Simulation summary

Within r2SCAN, defect chalcopyrite mercury gallium telluride is found to have a computed band gap of 1.11 eV.
Within QSGW, 1T-platinum(IV) sulfide is found to have a computed band gap of 1.21 eV. In experiments on it, the band gap is 0.95 eV.
Within r2SCAN+U, CrMoF6 (R-3) is found to have a computed band gap of 3.07 eV.
Within HSE06, BaNa$_{2}$S$_{4}$Sn (I-42m) is found to have a computed band gap of 3.61 eV. In the lab, BaNa2S4Sn (I-42d) shows a band gap of 3.27 eV (powder).
Within GW (G0W0@r2SCAN), half-Heusler GePtTi (start: r²SCAN) is found to have a computed band gap of 1.22 eV.
Within r2SCAN, S$_{6}$ScY$_{3}$ (R3) is found to have a computed band gap of 2.57 eV.
C$_{2}$FeN$_{2}$Sr$_{2}$ (Ibam) was studied in HSE06, where its computed band gap equals 1.46 eV.
Within HSE06, ordered BeGe$_{0.5}$Si$_{0.5}$As$_{2}$ (I-4) is found to have a computed band gap of 1.25 eV.
Al$_{8}$W$_{3}$ (C2/m) (without spin polarization) was studied in r2SCAN, where its computed band gap equals 0.00 eV.
ordered ZnSn$_{0.5}$Ge$_{0.5}$P$_{2}$ (I-4) was studied in r2SCAN+rVV10, where its computed band gap equals 1.40 eV.
Within HSE06, Ga$_{2}$InTe$_{3}$ (C2/m) is found to have a computed band gap of 1.76 eV.
Pt$_{3}$Se$_{8}$Ta$_{2}$ (Pbam) was studied in HSE06, where its computed band gap equals 1.17 eV.
half-Heusler TiPdSn (F-43m) was studied in DD-r2SCANH with spin-orbit coupling, where its computed band gap equals 0.71 eV.
Within HSE06, rhombohedral Lu$_{6}$MoO$_{12}$ (R-3) is found to have a computed band gap of 3.41 eV.
barium metasilicate (P2$_{1}$2$_{1}$2$_{1}$) was studied in DD-RSH-CAM with spin-orbit coupling, where its computed band gap equals 8.60 eV.
Within r2SCANh, KHoO2 (R-3m) (remark: 4f levels left out) is found to have a computed band gap of 5.37 eV.